Simulation summary

Task: estimate the r²SCAN+rVV10 result for Bi1 O1 Y1 in P4/nmm.
Answer: bulk elastic modulus 75 GPa

Task: estimate the r²SCAN result for a (001)-oriented Ba1 O7 Sr1 Ta2 surface in Immm.
Answer: specific surface energy 0.68 J m⁻²

Task: estimate the r²SCAN+U result for K3 O9 W2 Zn1 in P2₁/c.
Answer: calculated density 4.08 g/cm³ and decomposition energy ΔE_d (compound minus competing phases) 135 meV per atom

Q: What does r²SCAN give for Ba1 Ni7 Sn12 in Im3̄?
A: The net magnetic moment μ is 0.00 μB/atom.

Q: What does r²SCAN give for Al3 Ir1 Ta2 in P6₃/mmc?
A: The net magnetic moment μ is 0.00 μB/atom.

Task: estimate the r²SCAN result for SnWO₄ (tin tungstate) in P2₁/c (remark: with spin-orbit coupling).
Answer: decomposition energy ΔE_d (compound minus competing phases) 31 meV per atom

Task: estimate the r²SCAN+rVV10 result for spinel tin nitride in Fd3̄m.
Answer: formation enthalpy -0.02 eV/atom

Task: estimate the r²SCAN+rVV10 result for As1 Li1 Sr1 in P6₃/mmc.
Answer: bulk elastic modulus 44 GPa

Task: estimate the r²SCAN result for HfGe₂ (hafnium digermanide) in Fddd.
Answer: V/N 17.6 Å³/atom
Experimentally, HfGe2 (Cmcm) has a volume of 18.03 Å³/atom (diffraction).

Task: estimate the r²SCAN result for As1 C16 In1 Pb18 Ti8 Zr24 in P3m1.
Answer: calculated E_gap 0.00 eV

Q: What does r²SCAN give for Cu28SiO4 in P-43m?
A: The calculated E_gap is 0.00 eV.

Task: estimate the HSE06 result for Au1 S2 Tl1 in Imma.
Answer: net magnetic moment μ 0.00 μB/atom

Q: What does r²SCAN give for tetragonal WO3 in P4/ncc?
A: The net magnetic moment μ is 0.00 μB/atom.

Q: What does r²SCAN+rVV10 give for K1 Si1 Te2 in P4₂/n?
A: The calculated density is 3.54 g/cm³ and the E_coh is 3.26 eV/atom.

Task: estimate the r²SCAN result for Ba1 Pd1 in P6₃/mmc.
Answer: formation enthalpy -0.59 eV/atom

Q: What does r²SCAN give for Cr3 Si1 Te3 in P6₃/m?
A: The max. atomic moment is 3.02 μ_B, the μ_0M_s is 0.00 T, the modulus of the electron spin polarization P(E_F) is 0.00 % and the magnetic energy difference ΔE = E_other − E_FM (lowest-energy other order) is -46 meV per magnetic atom.

Task: estimate the r²SCAN result for Pd1 Tb1 Tl1 in P6̄2m.
Answer: bulk elastic modulus 93 GPa

Task: estimate the PBEsol result for C3 Hf1 Nb1 Ti1 in Imm2.
Answer: bulk elastic modulus 278 GPa

Task: estimate the PET-OMat corrected by r²SCAN, by classical dynamics result for Bi13 O24 Tm3 in P1.
Answer: log10 O self-diffusivity (or upper limit) in MD simulations with a DFT-corrected force field at T = 1200 K and 2% O-site vacancy concentration -5.38 cm²/s and logarithm of the oxygen ion conductivity (or its upper limit) at 1200 K with 2% vacancies on the oxygen sublattice -0.05 log₁₀ of S/cm

Task: estimate the r²SCAN result for F1 K2 in P6₃/mmc.
Answer: modulus of rigidity 4 GPa and Young's modulus of elasticity 11 GPa

Task: estimate the r²SCAN result for B1 Te1 in C2/m.
Answer: bulk elastic modulus 28 GPa

Q: What does r²SCAN give for the (001) surface of GeSi2O6 in C2?
A: The specific surface energy is 0.59 J m⁻².

Task: estimate the r²SCAN result for As1 Cs2 Li1 Se3 W1 in Cc.
Answer: calculated density 4.54 g/cm³ and E_coh 3.61 eV/atom

Task: estimate the PBEsol result for Ba2 O6 Os1 in Fm3̄m.
Answer: formation enthalpy -1.98 eV/atom

Q: What does r²SCAN give for N9 V7 in P3̄1m?
A: The net magnetic moment μ is 0.00 μB/atom.

Task: estimate the r²SCAN+rVV10 result for AlAsO₄ (aluminum arsenate) in P2₁/c.
Answer: formation enthalpy -2.24 eV/atom
As measured, AlAsO4 (P3121) has a formation enthalpy of -1431.1 kJ/mol (298.15 K).

Q: What does HSE06 give for CuAlBr₄ (copper(I) tetrabromoaluminate) in Pnma?
A: The calculated smallest direct gap is 3.98 eV.
When CuAlBr4 (P-42c) is measured, the optical gap is 4.39 eV (powder, diffuse reflectance onset).

Task: estimate the r²SCAN result for Cs2 Rh3 Se4 in Fmmm.
Answer: bulk elastic modulus 22 GPa

Task: estimate the r²SCAN result for alpha-yttrium fluorosulfide in P4/nmm.
Answer: electronic contribution to the dielectric constant from r2SCAN 5.34

Task: estimate the r²SCAN result for Rh1 Ru7 Si8 in Pm3̄m.
Answer: net magnetic moment μ 0.00 μB/atom

Q: What does r²SCAN give for P2 Si1 Sr1 in I4̄2d?
A: The net magnetic moment μ is 0.00 μB/atom.

Q: What does r²SCAN+rVV10 give for F2 Nb1 O4 Ta1 in Pmmn?
A: The net magnetic moment μ is 0.00 μB/atom.